How well do first-principles methods describe TbCoC (P42/mmc)?

### Lattice constant c
| source | value | notes |
|---|---|---|
| experiment | 6.931 Å | X-ray diffraction |
| GGA-PBEsol | 6.768 Å | calculated |

### Lattice constant a
| source | value | notes |
|---|---|---|
| experiment | 3.652 Å | X-ray diffraction |
| GGA-PBEsol | 3.569 Å | calculated |